Crystal & Symmetry & System & Theory & Result & measured \\
\hline
β-Mg2P2O7 & C2/m & - & r2SCAN+rVV10 & mean atomic volume 10.6 Å3/atom & volume = 10.69 Å³/atom (diffraction) \\
triclinic Cs₃CuF₆ & P1̄ & P = 6 GPa & LDA+U & maximum local spin moment 1.095 μ_B & - \\
Rb3AuBr2 & Immm & - & PET-OMAD-S (machine-learned potential) & bulk modulus K 13 GPa & - \\
cubic CdRhPdZn & F4̄3m & - & DFT-PBEsol & lowest q = 0 optical phonon frequency ν_opt (minus sign if imaginary) 152.2 cm^-1 & - \\